KPbOF [P4/nmm], (0 0 1) facet by r²SCAN+rVV10 -> semilocal ionisation energy 4.81 eV, semilocal electron affinity 1.57 eV
K2NiF4-type cesium tetrachlorocadmate by a fit to the RPA's screening (on r²SCAN's bands) -> inverse range of the screening 1.23 Å⁻¹
atom of thallium dislodged from its site in an InP lattice held at +1% strain by PBEsol Born-Oppenheimer dynamics with relativistic knock-on kinematics -> least electron energy that displaces 475 keV
hexagonal Ni2In [P63/mmc] by r2SCAN meta-GGA -> formation energy -0.01 eV per atom
Nb-doped WS2 (10^17.6 cm⁻³) grown at 1100 °C with an anion share of 0.8 by VASP (PBEsol with hybrid band edges) -> log10 of the holes per cm³ 16.70, supersaturation -1.49 eV
a hole in corundum In2O3 at strains of +1.3% and +1.3% by VASP (tuned hybrid, single points) -> self-trapping energy 0.465 eV, hopping barrier 0.264 eV, optical depth 1.76 eV
Pt5SbP [P4/mmm] by r²SCAN, harmonic -> lowest optical phonon at Γ (negative if imaginary) by r2SCAN 5 cm⁻¹, highest phonon at Γ without the LO shift by r2SCAN 333 cm⁻¹, lowest phonon among the waves that double the cell (negative if imaginary) by r2SCAN -45 cm⁻¹, most imaginary phonon (negative, or 0 if there is none) by r2SCAN -45 cm⁻¹, top of the phonon spectrum by r2SCAN 333 cm⁻¹
Sc2Rh3Ir [P63/mmc], (10-10) facet by PET-MAD -> adsorption energy of whole CH4 by a learned potential, which relaxed the structures -0.35 eV, energy of CH4's fragments side by side by a learned potential, which relaxed the structures -0.97 eV
Li2OsO5 [I4mm], (1 1 0) facet by band alignment in G0W0 (on r²SCAN's bands) -> ionisation energy by G0W0 8.17 eV, electron affinity by G0W0 4.97 eV
BaCdZnO3 [C2/m] by r2SCAN meta-GGA -> formation energy -1.88 eV per atom
OsGa2 [Fddd], (001) surface by r²SCAN+rVV10 -> surface energy 2.26 J/m²
SrLa2O4 [Fd-3m] by r2SCAN meta-GGA -> formation energy -3.41 eV per atom
Si: the Si(001) surface with 1 Cl and 2 H added, structure c50530 by r2SCAN meta-GGA -> energy from the start -7.26 eV
4H-SiC, doped with 10^20.27 cm⁻³ Al, grown at 2200 °C with anion share 1 by HSE06 defect energies in mass action -> log10 of the holes per cm³ 19.33, log10 of the compensating charge per cm³ 17.46, supersaturation -0.0295 eV
KPtAl [P4/nmm] by r²SCAN+rVV10 -> density 5.95 g/cm³, cohesive energy 4.13 eV/atom, states at Fermi level 0.49 per eV per atom
BaPtP [P-6m2] by r2SCAN meta-GGA -> density 8.30 g/cm³, energy above competing phases 73 meV/atom, cohesive energy 4.89 eV/atom, states at Fermi level 0.45 per eV per atom
Gd2Ni [P63/mmc] by r2SCAN meta-GGA (remark: the magnetic order is undecided) -> largest atomic moment 7.16 μB, magnetisation 2.24 T, size of the spin polarisation at Fermi level 13 %, lead of parallel spins over the best other order 3 meV per magnetic atom
Mg-doped GaP (10^18.7 cm⁻³) grown at 500 °C with an anion share of 0.5 by our DFT code (r²SCAN) -> log10 of the holes per cm³ 18.69, acceptor level 0.0392 eV, supersaturation 0.459 eV
PtSeS [P3m1] by r²SCAN+D4 -> density 8.43 g/cm³, energy above competing phases 11 meV/atom
HgZr2TiS6 [P-3m1] by r2SCAN meta-GGA -> theoretical least direct gap 0.40 eV
SrCu2SiSe4 [Ama2] by DD-RSH-CAM with spin-orbit coupling -> theoretical excess of the least direct gap over the band gap by DD-RSH-CAM 0.13 eV
rocksalt strontium oxide [Fm-3m], (1 0 0) facet by r²SCAN+rVV10 -> surface energy 0.76 J/m²
CsPb2Cl5 [Cmmm] by r²SCAN+rVV10 -> volume 33.5 Å³ per atom; vs measured: CsPb2Cl5 (I4/mcm): volume 30.19 Å³/atom (223 K, diffraction)
paralaurionite (lead hydroxychloride), (0 0 1) facet by r²SCAN+rVV10 -> surface energy 0.25 J/m²
KYTe2 [R-3m] by HSE06 hybrid DFT -> theoretical band gap 1.97 eV
chromium(III) oxychloride (CrOCl) [Pmmn], compare: mixture by LDA against the same mixture -> energy in LDA above the mixture of its competing phases 71 meV per atom
Ac2BiI2 [R-3m] by rev-vdW-DF2 -> formation energy -1.29 eV per atom
SrSm2S2F4 [P-4m2] by r2SCAN meta-GGA (remark: 4f moments left out) -> magnetic moment 0.00 μB per atom
NiRhSb3Te [P21] by r2SCAN meta-GGA -> volume 21.5 Å³ per atom
Ta3BeB5 [P-62m] by r2SCAN meta-GGA -> magnetic moment 0.00 μB per atom
CsAlSiO4 [P31c], gap: HSE06, wavelength: 589, thickness: 500 by r²SCAN with independent particles and HSE06's gap -> electronic permittivity by independent particles 2.50
LuNiB4 [Cmmm] by r2SCAN meta-GGA -> magnetic moment 0.00 μB per atom